Compound & Space group & Case & Theory & Remark & Result & observed \\
\hline
HfZrV2Ge2 & No. 107 & - & DFT-r2SCAN & - & E_form -0.71 eV per atom & - \\
A15 Nb3Pt & No. 223 & - & DFT-r2SCAN & - & V/N 17.3 Å³ per atom & volume = 17.13 Å³/atom (diffraction) \\
Lu2BiAsO8 & No. 5 & +2.4% (001) biaxial strain, out-of-plane dimension fixed & DFT-r2SCAN & - & average distance from each atom to its closest neighbor 1.940 Å; minimum first-shell distance around As 1.721 Å; longest As–X distance (X = first-shell neighbor) 1.721 Å & - \\
NaTlFe2S4 & C2 & - & optB86b-vdW+U & - & electron effective mass m* 1.35 m₀ & - \\
GaAsO4 & No. 82 & - & SCAN & - & calculated energy gap 4.04 eV & - \\
2H-Si0.5Ge0.5 & - & -2.4% biaxial strain parallel to (0001) & PET-OMat-S (machine-learned potential) & - & strain energy 15.17 meV per atom; ⟨σ∥⟩ (tension positive) -4.786 GPa & - \\
TiRhPtAl & No. 119 & in the unit cell of TiCoPtAl & DFT-PBEsol & without LO-TO splitting & highest optical phonon frequency at Γ 373 1/cm & - \\
BaSb & No. 187 & - & SG4 & - & lowest optical-branch frequency at the BZ center (negative for an imaginary mode) 79.66 1/cm & - \\
Be3HgTe4 & No. 215 & - & DFT-HSE06 & - & E_form -0.38 eV per atom & - \\
Ca3PbF8 & Pm-3m & - & DFT-PBEsol & - & electron effective mass m* 1.08 m₀ & - \\
Pb2SSe & I41/amd & - & DFT-HSE06 & - & calculated direct band gap 0.798 eV & PbS0.5Se0.5 (alloy, Fm-3m): band gap = 0.33 eV (300 K) \\
Ag2Al5 & No. 12 & in the unit cell of Co2Al5 & DFT-PBEsol & - & DOS within ~0.2 eV of EF 0.305 states/eV per atom & - \\
NbW3Al4 & Pm & on the lattice of Ti3NbAl4 & DFT-PBEsol & - & DOS within ~0.2 eV of EF 0.540 states/eV per atom & - \\
Ga3In2As4Sb & Imm2 & - & DFT-PBEsol & - & E_form -0.20 eV per atom & - \\
Sr3STe2 & No. 164 & - & PET-OMat-S (machine-learned potential) & - & polycrystalline shear modulus in the Voigt-Reuss-Hill approximation 22.84 GPa; E_Hill 56.65 GPa; elastic stiffness coefficient c11 63.21 GPa; elastic stiffness coefficient c12 20.32 GPa; elastic stiffness coefficient c13 24.72 GPa; elastic stiffness coefficient c33 61.11 GPa & - \\
Y3Ga2InN6 & No. 12 & - & DFT-r2SCAN & - & V/N 12.9 Å³ per atom & - \\
TaMoN & No. 129 & - & TPSS & - & V/N 12.4 Å³ per atom & volume = 12.34 Å³/atom (diffraction) \\
LiCd2AlSe4 & No. 82 & - & DFT-r2SCAN & - & total (electronic + ionic) dielectric constant 8.6 & - \\
Al2AsSb & I-42d & +1.2% biaxial strain in the (001) plane & DFT-HSE06 & - & calculated direct band gap 1.723 eV & - \\
Ag2InBS4 & No. 82 & - & DFT-r2SCAN & - & lowest optical-branch frequency at the BZ center (negative for an imaginary mode) 27.57 1/cm; directionally averaged lattice thermal conductivity κL at 300 K 0.730 W/m·K; lattice thermal conductivity κ⊥ (normal to c) at 300 K 0.775 W/m·K; κL along the c axis at 300 K 0.639 W/m·K; isotropic average of the lattice thermal conductivity tensor at 300 K in the absence of isotopic disorder 0.735 W/m·K & - \\
Li2Tl2STe3 & No. 5 & +1% (001) biaxial strain, out-of-plane dimension fixed & GW (G₀W₀@r²SCAN) & - & calculated direct band gap 1.513 eV & - \\
Ru2Ge3 & No. 116 & -1.5% biaxial strain parallel to (001) & DFT-HSE06 & - & calculated direct band gap 0.857 eV; strain energy 8.023 meV per atom; ⟨σ∥⟩ (tension positive) -5.788 GPa & unstrained Ru2Ge3 (high-temperature, P-4c2): band gap = 0.34 eV (thermal gap) \\
Mg3Y3IrSi2 & No. 189 & - & DFT-r2SCAN & - & electrical resistivity at 300 K 39.8 μΩ-cm & - \\
Ba2Bi3 & No. 71 & - & MACE-MPA-0 (machine-learned potential) & - & lowest optical-branch frequency at the BZ center (negative for an imaginary mode) 40.73 1/cm & - \\